{"compound": "ilmenite-type TiNiO3", "method": "r2SCAN", "magnetic moment [μB per atom]": 0.0, "experiment": "saturation moment per atom = 0.446 μB (in a saturating field, 1.5 K, pulsed-field magnetisation)"}
{"compound": "Mo4Na2O13", "space_group": "P-1", "method": "r2SCAN", "magnetic moment [μB per atom]": 0.0}
{"compound": "HT-PtTiGe", "space_group": "Pnma", "method": "r2SCAN", "magnetic moment [μB per atom]": 0.0}
{"compound": "SnAl2ZnN4", "space_group": "Pc", "method": "r2SCAN", "magnetic moment [μB per atom]": 0.0}
{"compound": "Sr2KNClF", "space_group": "P3m1", "method": "HSEsol", "magnetic moment [μB per atom]": 0.0}
{"compound": "BiLu3O6", "space_group": "Ia-3", "method": "r2SCAN", "magnetic moment [μB per atom]": 0.0}
{"compound": "Ti2Tc2O11", "space_group": "R-3m", "method": "r²SCAN+rVV10", "magnetic moment [μB per atom]": 0.0}
{"compound": "FeW2Ge6", "space_group": "Immm", "method": "r2SCAN", "magnetic moment [μB per atom]": 0.0}
{"compound": "VInO4-III", "method": "HSEsol", "magnetic moment [μB per atom]": 0.0}
{"compound": "IrGd5Te4", "space_group": "I4/m", "method": "r²SCAN+rVV10", "magnetic moment [μB per atom]": 0.0}
{"compound": "HgMnTe3O12", "space_group": "R-3", "method": "r²SCAN+U", "magnetic moment [μB per atom]": 0.0}
{"compound": "Ag3CrF6", "space_group": "C2/c", "method": "r2SCAN", "remark": "the magnetic order is undecided", "magnetic moment [μB per atom]": 0.3}